compound & symmetry & system & functional & cell volume per atom [Å3/atom] & experimental value \\
\hline
orthorhombic perovskite calcium titanium oxide & - & (001)-plane biaxial strain: +2% & SevenNet-l3i5 (machine-learned potential) & 11.7 & unstrained CaTiO3 (Pnma): volume = 11.18 Å³/atom (diffraction) \\
LuSi2TaO8 & I-4m2 & - & DFT-PBEsol & 10.8 & - \\
Al$_2$GaP$_3$ & Cm & - & DFT-PBE & 21.1 & - \\
Ga2TeS & Fmmm & - & DFT-PBEsol & 23.7 & - \\
TaRuIrCo & Pmmm & under 7.5 GPa & MACE-MPA-0 (machine-learned potential) & 13.8 & - \\
SiCO$_4$ & C2 & under 7.5 GPa & SevenNet-l3i5 (machine-learned potential) & 11.4 & - \\
ScInGa2Al2N6 & Cm & +0.5% biaxial strain in the (100) plane & MACE-MPA-0 (machine-learned potential) & 12.5 & - \\
boron nitride & P6$_3$/mmc & - & rVV10 & 9.2 & volume = 9.04 Å³/atom (diffraction) \\
silver(I) metaphosphate & Fd$\bar{3}$m & - & r2SCAN+D3(BJ) & 9.6 & AgPO3 (P21/c): volume = 13.24 Å³/atom (293 K, diffraction) \\
tantalum(IV) selenide & Pa$\bar{3}$ & - & DFT (LDA) & 20.5 & TaSe2 (P63/mmc): volume = 21.75 Å³/atom (diffraction) \\
carbon & Ia$\bar{3}$ & - & DFT-r2SCAN & 5.6 & C (Fd-3m): volume = 5.67 Å³/atom (diffraction) \\
AuCdSn$_2$ & P$\bar{6}$m2 & ordered P$\bar{6}$m2 structure with 25% unlike-atom pairs & DFT-PBE & 25.8 & - \\
Ta$_3$TiVC$_5$ & I4mm & ε_[001] = +2.25%, uniaxial & DFT-PBE & 10.8 & - \\
ordered Sn$_{0.2}$Ge$_{0.2}$Si$_{0.6}$ & R3m & (0001)-plane biaxial strain: +1% & MACE-MPA-0 (machine-learned potential) & 24.1 & - \\
NaSnP & P6$_3$mc & - & DFT-PBEsol & 25.5 & - \\
kochkarite (PbBi$_4$Te$_7$) & - & under 4 GPa & GFN1-xTB (tight binding) & 28.9 & - \\